First-principles data

compound & symmetry & theory & result & lab value \\
\hline
B11 TiAg & P4/nmm & r²SCAN & lattice constant a 2.898 Å; lattice constant c 8.160 Å & a = 2.903 Å \\
Ba$_5$(BO$_3$)$_3$F & Pnma & GGA-PBE & lattice constant a 7.725 Å; lattice constant b 15.031 Å; lattice constant c 10.348 Å & a = 7.608, b = 14.83, c = 10.287 Å (293 K, diffraction, on the paper's own axes) \\
Fe3Al2Si3O12 & Ia-3d & r2SCAN+D4 & lattice constant a 11.484 Å & a = 11.526 Å (almandine) \\
Ni$_4$B$_3$ & Pnma & revPBE+D3 & lattice constant a 11.787 Å; lattice constant b 2.958 Å; lattice constant c 6.484 Å & a = 11.954, b = 2.982, c = 6.568 Å (diffraction, on the paper's own axes) \\
SrAuSi$_3$ & I4mm & revTPSS & lattice constant a 4.413 Å; lattice constant c 9.789 Å & a = 4.409, c = 9.947 Å \\
CrB-type HfPt & - & DFT-LDA & lattice constant a 3.326 Å; lattice constant b 10.169 Å; lattice constant c 4.233 Å & - \\
Pd$_3$Si & Pnma & B3LYP & lattice constant a 5.931 Å; lattice constant b 7.680 Å; lattice constant c 5.370 Å & a = 5.735, b = 7.555, c = 5.26 Å (diffraction, on the paper's own axes) \\
natisite-type Li$_2$TiGeO$_5$ & - & HSE06+D3 & lattice constant a 6.564 Å; lattice constant c 4.331 Å & a = 6.611, c = 4.437 Å (X-ray powder diffraction) \\
C14 TiCr$_2$ & P6$_3$/mmc & DFT-LDA & lattice constant a 4.782 Å; lattice constant c 7.641 Å & a = 4.932, c = 7.961 Å (MgZn2 type (C14), high-temperature form) \\
KB$_3$O$_5$ & P2$_1$/c & r2SCAN+D3 & lattice constant a 9.216 Å; lattice constant b 6.624 Å; lattice constant c 21.027 Å; cell angle β 94.64 degrees & - \\
Ag2GeS3 & Cmc21 & GGA-PBE & lattice constant a 11.970 Å; lattice constant b 7.046 Å; lattice constant c 6.542 Å & a = 11.79, b = 7.075, c = 6.342 Å (powder XRD refinement, on the paper's own axes) \\
MgO & - & GGA-PBEsol & lattice constant a 4.217 Å & a = 4.213 Å (rock salt, powder XRD) \\
Cd$_{12}$Ge$_{17}$B$_8$O$_{58}$ & P$\bar{4}$ & vdW-DF2 & lattice constant a 15.417 Å; lattice constant c 4.839 Å & a = 14.928, c = 4.697 Å (293 K, diffraction) \\
BaTm2ZnO5 & Pnma & r2SCANh & lattice constant a 12.143 Å; lattice constant b 5.628 Å; lattice constant c 6.956 Å & a = 12.258, b = 5.684, c = 7.01 Å (diffraction, on the paper's own axes) \\
Sc$_5$Sn$_3$ & P6$_3$/mcm & GGA-PBE & lattice constant a 8.454 Å; lattice constant c 6.096 Å & a = 8.35, c = 6.055 Å (diffraction) \\
antifluorite Li2Te & Fm-3m & RPBE & lattice constant a 6.605 Å & a = 6.517 Å \\